When monoclinic LiGaI3 [#12] is calculated with r2SCAN+rVV10, the V/N is 35.2 Å^3/atom. As measured, LiGaI3 (P21/m) has a volume of 34.32 Å³/atom (diffraction).

We ran r2SCAN+U on rhombohedral Cs3Ru2Cl9 [#160] and found that its V/N is 28.9 Å^3/atom. Experimentally, Cs3Ru2Cl9 (P63/mmc) has a volume of 28.31 Å³/atom (diffraction).

When trigonal ScTaBe2B2 [#164] is calculated with r²SCAN, the V/N is 10.8 Å^3/atom.

When trigonal Be3CrO5H [#164] is calculated with r2SCAN+rVV10, the V/N is 7.4 Å^3/atom.

When hexagonal dipotassium disulfide (KS) [#189] is calculated with r²SCAN, the V/N is 30.5 Å^3/atom.

We ran r2SCAN+rVV10 on monoclinic BaCu2ZrSe4 [#12] and found that its V/N is 23.4 Å^3/atom.

We ran r²SCAN on orthorhombic Sc3Ni7Si5 [#42] and found that its V/N is 13.6 Å^3/atom.

We ran r2SCAN+rVV10 on CsMgFeSeS2 [Cmcm] and found that its V/N is 26.2 Å^3/atom.

When hexagonal RbHgP [#194] is calculated with HSEsol, the V/N is 29.0 Å^3/atom.

When orthorhombic GdAlWO6 [#33] is calculated with r2SCAN+U, the V/N is 11.2 Å^3/atom.

We ran r²SCAN on hexagonal Rb2OsO4 [#193] and found that its V/N is 17.8 Å^3/atom.

We ran r²SCAN on orthorhombic LiCuS [#62] and found that its V/N is 17.3 Å^3/atom.

When monoclinic RbNa2AuS2 [#15] is calculated with HSE, the V/N is 26.0 Å^3/atom.

When rhombohedral Ti2SiTe2 [#166] is calculated with GGA-PBE, the V/N is 23.0 Å^3/atom.

We ran r2SCAN+rVV10 on RbMn2CuAs2 [I4/mmm] and found that its V/N is 23.1 Å^3/atom.

When trigonal KSc(SO4)2 [#147] is calculated with r²SCAN, the V/N is 14.3 Å^3/atom.